According to anisotropic Eliashberg theory in PBEsol, rhombohedral CN3Ti4 (No. 166) has a superconducting critical temperature Tc (anisotropic Migdal–Eliashberg) of 4.4 K. According to anisotropic Eliashberg theory in PBEsol, CuS2 (Pa-3) has a superconducting critical temperature Tc (anisotropic Migdal–Eliashberg) of 1.3 K. As measured, it has a superconducting temperature of 1.5 K (pyrite, single crystal, electrical resistivity). At the anisotropic Eliashberg theory in PBEsol level, YRhGa (Pnma) shows a superconducting critical temperature Tc (anisotropic Migdal–Eliashberg) of 1.3 K. According to anisotropic Eliashberg theory in PBEsol, rhombohedral C4NbZr3 (No. 166) has a superconducting critical temperature Tc (anisotropic Migdal–Eliashberg) of 2.7 K. According to anisotropic Eliashberg theory in PBEsol, hexagonal CGaNbSc (No. 187) has a superconducting critical temperature Tc (anisotropic Migdal–Eliashberg) of 0.8 K. At the anisotropic Eliashberg theory in PBEsol level, orthorhombic In5Y3 (No. 63) shows a superconducting critical temperature Tc (anisotropic Migdal–Eliashberg) of 0.1 K. According to anisotropic Eliashberg theory in PBEsol, tetragonal CMo2PrSi2 (No. 123) has a superconducting critical temperature Tc (anisotropic Migdal–Eliashberg) of 6.2 K. At the anisotropic Eliashberg theory in PBEsol level, trigonal Al4Ca3Si6 (No. 164) shows a superconducting critical temperature Tc (anisotropic Migdal–Eliashberg) of 0.6 K. According to anisotropic Eliashberg theory in PBEsol, tetragonal Ge2InPt7 (No. 139) has a superconducting critical temperature Tc (anisotropic Migdal–Eliashberg) of 0.0 K. According to anisotropic Eliashberg theory in PBEsol, tetragonal N3Sc2Ti (No. 139) has a superconducting critical temperature Tc (anisotropic Migdal–Eliashberg) of 6.3 K. At the anisotropic Eliashberg theory in PBEsol level, rock-salt ZrN (Fm-3m) shows a superconducting critical temperature Tc (anisotropic Migdal–Eliashberg) of 8.9 K. In experiments on ZrN (Fm-3m), the superconducting temperature is 9.8 K (B1 (NaCl), maximum reported, may be off-stoichiometric). At the anisotropic Eliashberg theory in PBEsol level, trigonal Cl3P2Y4 (No. 164) shows a superconducting critical temperature Tc (anisotropic Migdal–Eliashberg) of 1.2 K. According to anisotropic Eliashberg theory in PBEsol, rhombohedral Al2Cu15La2 (No. 166) has a superconducting critical temperature Tc (anisotropic Migdal–Eliashberg) of 0.9 K. According to anisotropic Eliashberg theory in PBEsol, orthorhombic Ca2InN (No. 63) has a superconducting critical temperature Tc (anisotropic Migdal–Eliashberg) of 2.3 K. As measured, Ca2InN (Cmcm) has a superconducting temperature of 0.6 K (from the heat capacity's jump, on a polycrystal). According to anisotropic Eliashberg theory in PBEsol, CrB-type strontium monosilicide (No. 63) has a superconducting critical temperature Tc (anisotropic Migdal–Eliashberg) of 0.0 K. According to anisotropic Eliashberg theory in PBEsol, hexagonal Ho3N2Se (No. 194) has a superconducting critical temperature Tc (anisotropic Migdal–Eliashberg) of 0.0 K.